Calculated properties

ordered Si0.5Ge0.4Sn0.1 (R3m), (0001) biaxial strain, ε = -0.8% / PET-OMAD-S (machine-learned potential) / volume per atom 22.1 Å³ per atom
CsCl-type InRh (Pm-3m) / CHGNet 0.3.0 (machine-learned potential) / volume per atom 17.1 Å³ per atom; vs lab value: volume = 16.32 Å³/atom (diffraction)